DFT results

According to DFT (r2SCAN), triclinic Ag24Mg7InF48 (silver magnesium indium fluoride) (P-1) (remark: the magnetic order is undecided) has a max. atomic moment of 0.54 Bohr magnetons, a magnetisation μ_0M of 0.08 T, an abs((N_↑ − N_↓)/(N_↑ + N_↓)) at E_F of 100 % and a FM stabilisation energy against the most favourable competing order of 1 meV per magnetic atom.
At the DFT (r2SCAN) level, orthorhombic La3CuGe3 (lanthanum copper germanide) (Imm2) shows a max. atomic moment of 0.20 Bohr magnetons, a magnetisation μ_0M of 0.00 T, an abs((N_↑ − N_↓)/(N_↑ + N_↓)) at E_F of 0.00 % and a FM stabilisation energy against the most favourable competing order of -4 meV per magnetic atom.
At the DFT (r2SCAN) level, orthorhombic Hf-V-Fe-Al compound Hf2VFeAl2 (Amm2) shows a max. atomic moment of 2.50 Bohr magnetons, a magnetisation μ_0M of 0.19 T, an abs((N_↑ − N_↓)/(N_↑ + N_↓)) at E_F of 5 % and a FM stabilisation energy against the most favourable competing order of -10 meV per magnetic atom.
At the r2SCAN+U level, monoclinic Sr3ZnV12O32 (strontium zinc vanadium oxide) (Cm) (remark: the magnetic order is undecided) shows a max. atomic moment of 0.77 Bohr magnetons, a magnetisation μ_0M of 0.07 T and a FM stabilisation energy against the most favourable competing order of 0.0 meV per magnetic atom.
At the rev-vdW-DF2 level, monoclinic CrZrTe4 (chromium zirconium telluride) (P2/m) (remark: the magnetic order is undecided) shows a max. atomic moment of 2.73 Bohr magnetons, a magnetisation μ_0M of 0.18 T, an abs((N_↑ − N_↓)/(N_↑ + N_↓)) at E_F of 52 % and a FM stabilisation energy against the most favourable competing order of 5 meV per magnetic atom.
According to DFT (r2SCAN), tetragonal Mg-Ti-Ga compound MgTiGa2 (P4/mmm) has a max. atomic moment of 0.82 Bohr magnetons, a magnetisation μ_0M of 0.00 T, an abs((N_↑ − N_↓)/(N_↑ + N_↓)) at E_F of 0.00 % and a FM stabilisation energy against the most favourable competing order of -18 meV per magnetic atom.
At the HSEsol level, K2NiF4-type VSr2O4 shows a max. atomic moment of 0.75 Bohr magnetons, a magnetisation μ_0M of 0.00 T and a FM stabilisation energy against the most favourable competing order of -62 meV per magnetic atom.
According to hybrid DFT (HSE06), Zn2FeSbO6 (R3) has a max. atomic moment of 4.04 Bohr magnetons, a magnetisation μ_0M of 0.00 T and a FM stabilisation energy against the most favourable competing order of -9 meV per magnetic atom.
At the DFT (r2SCAN) level, tetragonal Bi15FeV16O64 (bismuth iron vanadium oxide) (I-4m2) (remark: the magnetic order is undecided) shows a max. atomic moment of 4.00 Bohr magnetons and a magnetisation μ_0M of 0.04 T.
At the DFT (r2SCAN) level, pyrochlore Ru2Ca2O7 shows a max. atomic moment of 1.37 Bohr magnetons, a magnetisation μ_0M of 0.00 T and a FM stabilisation energy against the most favourable competing order of -134 meV per magnetic atom.
According to DFT (r2SCAN), cubic Nb-Ni compound NbNi2 (Fd-3m) has a max. atomic moment of 0.55 Bohr magnetons, a magnetisation μ_0M of 0.43 T, an abs((N_↑ − N_↓)/(N_↑ + N_↓)) at E_F of 11 % and a FM stabilisation energy against the most favourable competing order of 26.9 meV per magnetic atom.
According to DFT (r2SCAN), orthorhombic La-Ce-Ni-Pt compound LaCeNiPt (Amm2) (remark: the magnetic order is undecided) has a max. atomic moment of 0.93 Bohr magnetons, a magnetisation μ_0M of 0.14 T, an abs((N_↑ − N_↓)/(N_↑ + N_↓)) at E_F of 39 % and a FM stabilisation energy against the most favourable competing order of 3 meV per magnetic atom.
According to DFT (r2SCAN), rhombohedral Mg2InCr3S8 (magnesium indium chromium sulfide) (R-3m) has a max. atomic moment of 2.79 Bohr magnetons, a magnetisation μ_0M of 0.00 T and a FM stabilisation energy against the most favourable competing order of -7 meV per magnetic atom.
At the DFT (r2SCAN) level, orthorhombic Th2Fe3B6 (thorium iron boride) (Cmmm) shows a max. atomic moment of 2.39 Bohr magnetons, a magnetisation μ_0M of 0.00 T, an abs((N_↑ − N_↓)/(N_↑ + N_↓)) at E_F of 0.00 % and a FM stabilisation energy against the most favourable competing order of -39 meV per magnetic atom.
At the r2SCAN+U+rVV10 level, post-perovskite Fe2O3 (Cmcm) shows a max. atomic moment of 3.92 Bohr magnetons, a magnetisation μ_0M of 0.00 T and a FM stabilisation energy against the most favourable competing order of -178 meV per magnetic atom. In experiments on Fe2O3 (maghemite (gamma)), the saturation magnetisation is 0.478 T. In experiments on Fe2O3 (α, corundum, R-3c), the ordered moment is 5 μB (for Fe).
According to DFT (r2SCAN), Sr4Sn11NbO16 (P1) has a max. atomic moment of 0.24 Bohr magnetons, a magnetisation μ_0M of 0.00 T and a FM stabilisation energy against the most favourable competing order of -13.4 meV per magnetic atom.
At the DFT (r2SCAN) level, orthorhombic Sc-Fe-Tl compound Sc6Fe2Tl (Immm) shows a max. atomic moment of 2.20 Bohr magnetons, a magnetisation μ_0M of 0.07 T, an abs((N_↑ − N_↓)/(N_↑ + N_↓)) at E_F of 6 % and a FM stabilisation energy against the most favourable competing order of 17 meV per magnetic atom.
At the DFT (r2SCAN) level, monoclinic Mn-Co-Ni compound MnCo2Ni8 (C2/m) shows a max. atomic moment of 3.51 Bohr magnetons, a magnetisation μ_0M of 1.28 T, an abs((N_↑ − N_↓)/(N_↑ + N_↓)) at E_F of 64 % and a FM stabilisation energy against the most favourable competing order of 50 meV per magnetic atom.
At the DFT (r2SCAN) level, Ba3LaIn4 (P4/mmm) shows a max. atomic moment of 0.30 Bohr magnetons, a magnetisation μ_0M of 0.00 T, an abs((N_↑ − N_↓)/(N_↑ + N_↓)) at E_F of 0.00 % and a FM stabilisation energy against the most favourable competing order of -7 meV per magnetic atom.
According to DFT (r2SCAN), cubic Gd-Ni-In compound GdNi4In (F-43m) (remark: the magnetic order is undecided) has a max. atomic moment of 7.05 Bohr magnetons, a magnetisation μ_0M of 0.91 T, an abs((N_↑ − N_↓)/(N_↑ + N_↓)) at E_F of 26 % and a FM stabilisation energy against the most favourable competing order of 4 meV per magnetic atom. In experiments on GdNi4In (F-43m), the saturation moment per atom is 1.15 μB (powder, 2 K, SQUID magnetometry).
According to DFT (r2SCAN), cubic W7OsZn8Ba16O48 (Fm-3m) (remark: the magnetic order is undecided) has a max. atomic moment of 0.84 Bohr magnetons, a magnetisation μ_0M of 0.02 T and a FM stabilisation energy against the most favourable competing order of 0.0 meV per magnetic atom.
According to DFT (r2SCAN), Cr2MoO6 (P42/mnm) has a max. atomic moment of 2.30 Bohr magnetons, a magnetisation μ_0M of 0.00 T and a FM stabilisation energy against the most favourable competing order of -30 meV per magnetic atom.
According to DFT (r2SCAN), orthorhombic Ti-Cu-Al compound TiCuAl (Amm2) has a max. atomic moment of 1.07 Bohr magnetons, a magnetisation μ_0M of 0.35 T, an abs((N_↑ − N_↓)/(N_↑ + N_↓)) at E_F of 17 % and a FM stabilisation energy against the most favourable competing order of 20 meV per magnetic atom.
At the DFT-PBEsol level, Zr2VAl3 (R-3m) shows a max. atomic moment of 1.20 Bohr magnetons, a magnetisation μ_0M of 0.00 T, an abs((N_↑ − N_↓)/(N_↑ + N_↓)) at E_F of 0.00 % and a FM stabilisation energy against the most favourable competing order of -49 meV per magnetic atom.
According to DFT (r2SCAN), cubic Na3Os4O12 (sodium osmium oxide) (Im-3) has a max. atomic moment of 0.88 Bohr magnetons, a magnetisation μ_0M of 0.00 T, an abs((N_↑ − N_↓)/(N_↑ + N_↓)) at E_F of 0.00 % and a FM stabilisation energy against the most favourable competing order of -134 meV per magnetic atom.
At the DFT (r2SCAN) level, cubic Pa-Os-Al compound PaOsAl2 (Fm-3m) shows a max. atomic moment of 0.83 Bohr magnetons, a magnetisation μ_0M of 0.00 T and a FM stabilisation energy against the most favourable competing order of -61 meV per magnetic atom.
At the r2SCAN+D4 level, rhombohedral Gd2SeBr2 (R-3m) shows a max. atomic moment of 7.07 Bohr magnetons, a magnetisation μ_0M of 0.00 T, an abs((N_↑ − N_↓)/(N_↑ + N_↓)) at E_F of 0.00 % and a FM stabilisation energy against the most favourable competing order of -44 meV per magnetic atom.
According to DFT (r2SCAN), tetragonal HoFe4P2 (holmium iron phosphide) (P42/mnm) (remark: 4f moments left out) has a max. atomic moment of 2.68 Bohr magnetons, a magnetisation μ_0M of 1.24 T, an abs((N_↑ − N_↓)/(N_↑ + N_↓)) at E_F of 64 % and a FM stabilisation energy against the most favourable competing order of 43 meV per magnetic atom.
At the r2SCAN+U level, orthorhombic MgNi4O8 (magnesium nickel oxide) (Imm2) shows a max. atomic moment of 0.99 Bohr magnetons, a magnetisation μ_0M of 0.18 T and a FM stabilisation energy against the most favourable competing order of 4 meV per magnetic atom.
At the DFT (r2SCAN) level, B2 CoZr (Pm-3m) shows a max. atomic moment of 1.50 Bohr magnetons, a magnetisation μ_0M of 0.35 T, an abs((N_↑ − N_↓)/(N_↑ + N_↓)) at E_F of 56 % and a FM stabilisation energy against the most favourable competing order of 16 meV per magnetic atom.
According to hybrid DFT (HSE06), MgZn4Fe4Rh3O16 (C2/m) (remark: the magnetic order is undecided) has a max. atomic moment of 4.04 Bohr magnetons, a magnetisation μ_0M of 0.04 T and a FM stabilisation energy against the most favourable competing order of -14 meV per magnetic atom.
At the DFT (r2SCAN) level, hexagonal Sr5Sb3 (strontium antimonide) (P63/mcm) (remark: the magnetic order is undecided) shows a max. atomic moment of 0.06 Bohr magnetons, a magnetisation μ_0M of 0.04 T and an abs((N_↑ − N_↓)/(N_↑ + N_↓)) at E_F of 13 %.